We ran r2SCAN+rVV10 on the (114) Sn4PbTe5 surface (space group I4/mmm) and found that its surface energy σ is 0.36 J m-2.
We ran r2SCAN+rVV10 on the (001) CaFe2O4-type Ga2CaO4 surface and found that its surface energy σ is 1.58 J m-2.
When MgCd3Se4 (space group P-43m) is calculated with r2SCAN+rVV10, the crystal elongation from the Wulff construction is 1, the flatness of the equilibrium crystal shape is 1, the proportion of the equilibrium particle surface occupied by the dominant facet type is 91 %, the mean surface energy of the equilibrium morphology is 0.52 J m-2, the ΔEf (5 nm particle) is -0.787 eV atom⁻¹ and the sphericity of the equilibrium crystal shape is 0.925.
We ran r2SCAN+rVV10 on NbBa2N3 (space group C2/c) and found that its magnetic moment per atom is 0.00 μB/atom.
When the (110) NiFe7 surface (space group Im-3m) is calculated with DFT-r2SCAN, the r2SCAN E_ads(H2O, molecular) is -0.45 eV.
We ran r2SCAN with the RPA's correction on the neutral v_O defect in Ba3As2O8 (space group R-3m) and found that its oxygen vacancy energy E_vac with the random-phase approximation (RPA) correction is 3.22 eV.
We ran DFT-r2SCAN on Sc6Sb5Te (space group C2/m) (remark: 100% if the elements aren't told apart) and found that its proportion of the equilibrium particle surface occupied by the dominant facet type is 67 %.
When In2SrP2 (P63/mmc) is measured, the volume is 25.86 Å³/atom (90 K, diffraction). We ran DFT-r2SCAN on In2SrP2 (space group P63/mmc) and found that its atomic volume is 26.4 Å^3/atom.
When NiLaB3O7 (space group Cmme) is calculated with r2SCAN+U+rVV10, the atomic volume is 9.1 Å^3/atom.
When the (01-15) surface of Hg2In2Te (space group R-3m) is calculated with r2SCAN+rVV10, the work function is 4.10 eV.
We ran DFT-HSE06 on CaMo2O4 (space group I-4m2) and found that its heat of formation is -2.06 eV atom⁻¹.
We ran DFT-r2SCAN on Co3Fe2 (space group I4/mmm) and found that its rms Fermi velocity is 6.83 10⁵ m/s, its plasma energy along the a direction is 6.85 eV, its ωp (E ∥ b) is 6.85 eV and its c-axis plasma frequency is 6.70 eV.
When La2O4 (space group C2/m) is calculated with DFT-HSE06, the calculated band gap Eg is 5.28 eV.
In experiments on MoBe12 (phase not stated), the Young's modulus is 103 GPa (ceramic, 1144 K). When MoBe12 (space group I4/mmm) is calculated with DFT-r2SCAN, the modulus of rigidity is 164 GPa and the E is 357 GPa.
When SnThN (space group P4/nmm) is calculated with DFT-HSE06, the heat of formation is -1.29 eV atom⁻¹.
We ran DD-RSH-CAM with spin-orbit coupling on Ti3CaSr2O9 (space group P4/mmm) and found that its calculated smallest vertical gap relative to the band gap Eg, both from DD-RSH-CAM is 0.48 eV.
When Mn2Ca3O7 (space group Cmc21) is calculated with DFT-HSE06, the magnetic moment per atom is 0.00 μB/atom.
We ran DFT-r2SCAN on Mo5C2 (space group C2/c) and found that its modulus of rigidity is 126 GPa and its E is 332 GPa.
We ran DFT-r2SCAN on AgNi4La2Ge3 (space group P-4m2) and found that its mass per unit volume is 7.99 g/cm³, its decomposition energy (negative if stable) is 36 meV/atom, its cohesive energy per atom is 4.64 eV atom⁻¹ and its electronic DOS g(EF) is 0.69 per eV per atom.
When Ti8Mo2Ir (space group C2/m) is calculated with DFT-r2SCAN, the mass per unit volume is 7.17 g/cm³, the decomposition energy (negative if stable) is 24 meV/atom, the cohesive energy per atom is 5.34 eV atom⁻¹ and the electronic DOS g(EF) is 0.99 per eV per atom.
When CuGePS (space group Pca21) is calculated with DFT-r2SCAN, the clamped-ion permittivity ε∞ computed with the r2SCAN functional is 11.73.
When the Sn_P defect in zinc-blende InP (space group F-43m) is calculated with the study of a defect (r2SCAN+rVV10, against HSE06's band edges), the E_form (mid-gap Fermi level, growth conditions favoring the defect) is 1.38 eV.
We ran DFT-r2SCAN on a dilute Br solute in Al4HfC4 (space group P-3m1) and found that its heat of solution of bromine on the carbon sublattice is 0.88 eV, its E_sol(Br_C) at the solubility limit is 2.42 eV and its relaxation volume of Br on the C site is 13.9 Å3.
When the (10-10) WMnMg2O6 surface (space group R3) is calculated with HSE06, as a correction to r2SCAN+U+rVV10, the ionization energy (HSE06) is 5.27 eV and the E_vac − EC (HSE06) is 2.08 eV.